Calculated properties

crystal  space group  case  theory  remark  result  observed
coesite (SiO2)  C2/c  -  HSE06 hybrid DFT  -  calculated largest gap near EF 7.722 eV; calculated HOMO-LUMO gap 7.722 eV  SiO2 (hexagonal, P3121): band gap = 8.9 eV (direct)
zircon-type ScVO4  I41/amd  Pb substituting for Sc, 25% Pb  DFT (PBEsol)  -  calculated largest gap near EF 1.072 eV; calculated HOMO-LUMO gap 0.000 eV  undoped ScVO4 (I41/amd): optical gap = 3.49 eV (77 K, lowest band of the luminescence excitation spectrum)
Sn2Si5Ge7  #1  neutral antisite Si on the Sn sublattice (Si_{Sn}) (site 1 of 2), 28-atom host supercell  r2SCAN meta-GGA  -  calculated largest gap near EF 0.618 eV; calculated HOMO-LUMO gap 0.618 eV  -
In4P3As  P-4m2  neutral In vacancy (next to 4 P), 32-atom cell  r2SCANh  doubtful: the moment doesn't fit the electron count, so bands are partly filled on this k-mesh  calculated largest gap near EF 0.618 eV; calculated HOMO-LUMO gap 0.000 eV; total magnetization of the cell 0.750 Bohr magnetons; largest atomic spin magnetic moment 0.128 Bohr magnetons  -
Ca3Co2O6  #167  Pt on the Co site (Pt_{Co}) (site 1 of 2), 1 in every 8 substituted  HSE06 hybrid DFT  doubtful  calculated largest gap near EF 1.079 eV  Ca3Co2O6 (R-3c): band gap = 1.55 eV (film, 100 nm, optical absorption)
Ta3TeI7  #186  Br on the I site (Br_{I}) (site 2 of 3), 1 in every 28 substituted  MS0  -  calculated largest gap near EF 0.616 eV; calculated HOMO-LUMO gap 0.616 eV  -
Cd3Se2Te  #119  neutral Se monovacancy (V_{Se}), 30-atom host supercell  DFT (PBEsol)  -  calculated largest gap near EF 1.001 eV; calculated HOMO-LUMO gap 1.001 eV  -
Cd4HgZnTe6  R3  neutral Te-on-Cd antisite (site 1 of 2), 24-atom cell  DD-r2SCANH  -  calculated largest gap near EF 1.144 eV; calculated HOMO-LUMO gap 1.144 eV  -